Calculated properties

Ta₂Nb₂Mn(001) surface [I4/mmm, no. 139], t_film = 8.1 Å by TM => calculated VBM–CBM gap 0.00 eV
Pd₆Ge₂S(101̄0) surface [P6̄2m, no. 189], t_film = 12.0 Å by HSE12s => calculated VBM–CBM gap 0.00 eV
V₄Cr₃(010) surface [Cm, no. 8], t_film = 5.8 Å by BLYP => calculated VBM–CBM gap 0.00 eV
Sc₆Sn₂O, thin (0001)-oriented layer, approximately 10 Å thick, indexed in the ordered unit cell, with Y on the outermost Sc sites by HSE06 => calculated VBM–CBM gap 0.00 eV
HfZrSnSe₆ [R3, no. 146], nanosheet, 1-layer-thick film by r2SCAN+rVV10 => calculated VBM–CBM gap 0.47 eV
Sr₃BeN₂O(110) surface [P4/mmm, no. 123], t_film = 7.9 Å by HISS => calculated VBM–CBM gap 2.09 eV
WMoSTe₃ [P2₁/m, no. 11], nanosheet, 1-layer-thick film by TPSS => calculated VBM–CBM gap 1.21 eV
C14 Laves phase ScTc2 [P63/mmc], (10-10) surface, 13.5 Å film by GAM => calculated VBM–CBM gap 0.00 eV; vs observed: bulk ScTc2 (P63/mmc): band gap = 0 eV (a metal, no gap)
AuAl(100) surface [Pnma, no. 62], t_film = 6.2 Å by r2SCAN+SOC => calculated VBM–CBM gap 0.00 eV; vs observed: bulk AuAl (monoclinic B31, P21/m): band gap = 0 eV (metallic, no gap)
Zr₄Ru(100) surface [I4/m, no. 87], t_film = 11.7 Å by r2SCAN+SOC => calculated VBM–CBM gap 0.00 eV
Pt4B [R-3m] by r2SCAN+SOC => calculated VBM–CBM gap 0.00 eV
ZnHgGe₂P₂As₂ [P1, no. 1] by LC-ωPBE => calculated VBM–CBM gap 5.37 eV
InCu₃O₂ [Cmce, no. 64] by HSE06 => calculated VBM–CBM gap 0.15 eV
MnPtCuAl, thin (110)-oriented layer, around 11 Å in thickness by r2SCAN => calculated VBM–CBM gap 0.00 eV
CoSI [C2/m, no. 12], nanosheet, 1-layer-thick film by evGW0@r2SCAN => calculated VBM–CBM gap 2.28 eV
Mg₃ScNi₄ [P4/mmm, no. 123] by r2SCAN => calculated VBM–CBM gap 0.00 eV